Computed values

crystal	symmetry	case	observed	theory	remark	result
CuZnHf2	P4/mmm	-	-	HSE06	-	calculated band-gap energy 0.0 eV
Cu2HgSiSTe2Se	Cm	-	-	r2SCAN	without LO-TO splitting	ω_max(Γ) 470 cm^-1
Al5As4Sb	I-4m2	-1% strain applied along the [001] axis	-	PET-OMat-S+D3(BJ) (machine-learned potential)	-	orientation-averaged phonon thermal conductivity at 300 K 31.76 W m-1 K-1; κph(300 K) perpendicular to the c axis 38.03 W m-1 K-1; direction-averaged lattice contribution to the thermal conductivity at 300 K with every element isotopically pure 31.96 W m-1 K-1
AuCuLaMg	R3m	-	-	r2SCAN	-	volume per atom 22 Å3/atom
M'-type yttrium orthotantalate	-	shear strain of +1.5% between the [010] and [100] directions	-	r2SCAN	-	softest optical mode frequency at q = 0 (negative if unstable) 119.3 cm^-1
AlGeO3	P-31m	-	-	r2SCAN	-	ΔHf -2.5 eV per atom
Pb2AlTaO6	Fm-3m	-	-	HSE06	-	cell length a 7.838 Å; mass density 9.909 g/cm^3; mean nearest-neighbour distance 2.105 Å; shortest O nearest-neighbour distance 1.931 Å; longest center-to-vertex distance in the O coordination polyhedron 1.988 Å
kesterite CZGeS	-	(110) biaxial strain, ε = -1.5%	-	r2SCAN	-	softest optical mode frequency at q = 0 (negative if unstable) 77.22 cm^-1
2H-copper(I) aluminate	P63/mmc	(10-10) biaxial strain, ε = +1.6%	-	PBEsol	-	softest optical mode frequency at q = 0 (negative if unstable) 81.79 cm^-1
LuGeTe	P4/nmm	-	-	PBEsol	-	ΔHf -0.9 eV per atom
PbGe5Si2	P3m1	-	-	PBEsol	-	volume per atom 24 Å3/atom
YLi2NaP2	P-3m1	-	-	PBEsol	-	ΔHf -0.9 eV per atom
TiZrBe4	Immm	(001) biaxial strain, ε = -0.5%	-	HSE06	-	volume per atom 12 Å3/atom
NaCl-type baria	-	-	-	optB88-vdW	-	volume per atom 22 Å3/atom
Ti2Ge3C5	R3m	-	-	LDA	-	calculated band-gap energy 0.8 eV
ZnB2SiO6	R-3	-	-	MACE-MPA-0 (machine-learned potential)	-	elastic tensor component C44 40.79 GPa; Poisson's ratio (Hill) 0.300; vL (polycrystal) 8.405 km s⁻¹; shear sound speed (polycrystalline) 4.496 km s⁻¹; Debye temperature from elastic wave velocities 730.1 K
KGaTe2	I-42d	-	-	PBEsol	-	volume per atom 35 Å3/atom
ε-Ag3Sn	Pmmn	-1.5% uniaxial strain along [010]	unstrained Ag3Sn (Pmmn): volume 18.49 Å³/atom (diffraction)	PBEsol	-	volume per atom 18 Å3/atom
ZnHgTe2	P3m1	+3% biaxial strain in the (11-20) plane, other dimensions held	-	PBEsol	-	softest optical mode frequency at q = 0 (negative if unstable) 21.93 cm^-1
AlPS2TeSe	P1	-	-	HSE06	-	calculated band-gap energy 2.0 eV
Ag3Ti2	C2/m	-	-	SevenNet-l3i5 (machine-learned potential)	-	Hill-averaged shear modulus GH 30.96 GPa; VRH Young's modulus 85.20 GPa; Poisson's ratio (Hill) 0.376; vL (polycrystal) 4.391 km s⁻¹; shear sound speed (polycrystalline) 1.957 km s⁻¹; Debye temperature from elastic wave velocities 254.5 K
barium monoselenide	P63/mmc	-	-	r2SCAN	-	elastic tensor component C33 88.57 GPa; elastic tensor component C44 21.92 GPa; Poisson's ratio (Hill) 0.272; vL (polycrystal) 3.602 km s⁻¹; shear sound speed (polycrystalline) 2.016 km s⁻¹; Debye temperature from elastic wave velocities 201.8 K
Tl2ZnSe4	I-42m	-	-	LDA	doubtful: it includes the strain energy of another functional's geometry	ΔHf -0.3 eV per atom
Hf2VPd2	I4/mmm	-	-	r2SCAN	-	cell length a 3.419 Å; length of lattice vector c 15.09 Å; mass density 11.69 g/cm^3; mean nearest-neighbour distance 2.785 Å; average distance d_avg from V to the 8 nearest atoms 2.920 Å; average distance d_avg from Hf to the 8 nearest atoms 2.835 Å